First-principles data

We ran DFT-PBEsol on CrRh$_5$ in No. 123 (uniaxial [100] strain of -2.4%) and found that its volume per atom is 13.0 A^3/atom.
When Al3BAs3Sb in Amm2 (-1% uniaxial strain along [001]) is calculated with DFT-PBEsol, the volume per atom is 21.7 A^3/atom.
We ran DFT-r2SCAN on yttrium orthoborate in No. 167 and found that its volume per atom is 11.9 A^3/atom. In the lab, YBO3 (Cmcm) shows a volume of 10.89 Å³/atom (diffraction).
When MnP-type nickel monogermanide (uniaxial [001] strain of -0.5%) is calculated with PET-OMAD-S (machine-learned potential), the volume per atom is 13.1 A^3/atom. Experiment gives unstrained NiGe (Pnma) a volume of 13.40 Å³/atom (diffraction).
We ran DFT-PBEsol on ZrVMo$_2$N$_4$ in No. 10 (P2/m-type order, 67% pairs of dissimilar atoms) and found that its volume per atom is 10.0 A^3/atom.
We ran MACE-MPA-0 (machine-learned potential) on IrAuS$_4$ in No. 10 ((001) plane strained biaxially by +2.25%) and found that its volume per atom is 19.9 A^3/atom.
When Nb$_4$Ga$_3$Al in No. 25 is calculated with MS-B86bl, the volume per atom is 16.5 A^3/atom.
We ran PET-MAD-S 1.6 (machine-learned potential) on ScWMo$_4$ in No. 12 (uniaxial [001] strain of +1%) and found that its volume per atom is 16.5 A^3/atom.
We ran rev-vdW-DF2 on WInOBr$_4$ in No. 12 and found that its volume per atom is 25.8 A^3/atom.
When RuWMoO$_8$ in No. 8 is calculated with DFT-PBEsol, the volume per atom is 13.2 A^3/atom.
When Cd$_5$Hg$_3$S$_8$ in No. 156 ((11-20) plane strained biaxially by -0.8%) is calculated with DFT-PBEsol, the volume per atom is 24.9 A^3/atom.
When Sr2Zn2GeSn in P-6m2 is calculated with SG4, the volume per atom is 25.6 A^3/atom.
We ran DFT-HSE06 on NbRu$_4$Al$_3$ in No. 65 ((100) plane strained biaxially by +1.6%) and found that its volume per atom is 14.1 A^3/atom.
We ran PET-OMat-S (machine-learned potential) on CsIO3 in R3m (-1.6% biaxial strain in the (0001) plane) and found that its volume per atom is 21.4 A^3/atom. When unstrained CsIO3 (R3m) is measured, the volume is 20.37 Å³/atom (296 K, diffraction).
When MnCoSi in No. 8 is calculated with DFT-PBEsol (remark: not the ground state; doubtful), the volume per atom is 10.6 A^3/atom. As measured, MnCoSi (Pnma) has a volume of 12.34 Å³/atom (diffraction).
We ran PET-OMat-S (machine-learned potential) on Mn$_4$Co$_3$Pd in No. 123 and found that its volume per atom is 12.5 A^3/atom.
When C$_4$H$_6$O$_4$ in No. 14 is calculated with HSE06+D3(BJ), the volume per atom is 9.7 A^3/atom. When it is measured, the volume is 9.55 Å³/atom (150 K, diffraction).
When Sc$_3$C$_2$Ge in No. 194 ((11-20) plane strained biaxially by -1.5%) is calculated with DFT-PBEsol, the volume per atom is 14.9 A^3/atom.
We ran DFT-r2SCAN on W$_4$Ru$_5$Al in No. 123 and found that its volume per atom is 14.5 A^3/atom.
We ran PBEsol+D3(BJ) on gallium monoselenide in No. 194 and found that its volume per atom is 23.5 A^3/atom. When GaSe (P-6m2) is measured, the volume is 24.14 Å³/atom (diffraction).
When Ag2CuIn2 in I4mm is calculated with r2SCAN+rVV10, the volume per atom is 18.4 A^3/atom.
When PrLi$_2$In in No. 225 is calculated with DFT-r2SCAN, the volume per atom is 22.3 A^3/atom.
When V$_3$Cr$_3$Ge$_2$ in No. 155 ((0001) plane strained biaxially by -0.8%) is calculated with DFT-PBEsol, the volume per atom is 12.1 A^3/atom.
When SnCd$_5$Se$_3$TeS$_2$ in No. 8 is calculated with MACE-MPA-0 (machine-learned potential), the volume per atom is 24.4 A^3/atom.